Computed values

Ag3ZrF7 in R3m by PET-MAD-S 1.6 (machine-learned potential) (remark: without LO-TO splitting) → highest Γ-point phonon frequency 548 cm^-1
GeBiSe in C2/m by PET-MAD-S 1.6+D3(BJ) (machine-learned potential) (remark: without LO-TO splitting) → highest Γ-point phonon frequency 276 cm^-1
zinc-blende GaN in F-43m, -2.4% uniaxial strain along [110], other dimensions held by PBEsol (remark: without LO-TO splitting) → highest Γ-point phonon frequency 560 cm^-1; vs lab value: unstrained GaN (F-43m): highest zone-centre phonon 552 cm⁻¹
ordered CuS$_{0.5}$Te$_{0.5}$ in I$\bar{4}$2d by PBEsol (remark: without LO-TO splitting) → highest Γ-point phonon frequency 335 cm^-1